DFT results

formula  symmetry  theory  remark  result  measured
orthorhombic Fe₄Se₃Te  Pmm2, #25  GGA-PBEsol  doubtful  net magnetization 0.85 μ_B/atom  -
B3 magnesium selenide  -  r²SCAN  -  bulk modulus B 50 GPa  MgSe (Fm-3m): bulk modulus 62.8 GPa (powder, energy-dispersive X-ray diffraction under pressure)